How well do first-principles methods describe C14H16CoN6O4S2 (P-1)?

Volume: calculated: r²SCAN+rVV10 10.3 Å³/atom | expt.: 10.72 Å³/atom (100 K, diffraction)